C6H14ClNO (P21): theory against experiment

### Volume
| source | value | notes |
|---|---|---|
| r2SCAN+rVV10 | 8.45 Å³/atom | calculated |
| experiment | 9.12 Å³/atom | 293 K, diffraction |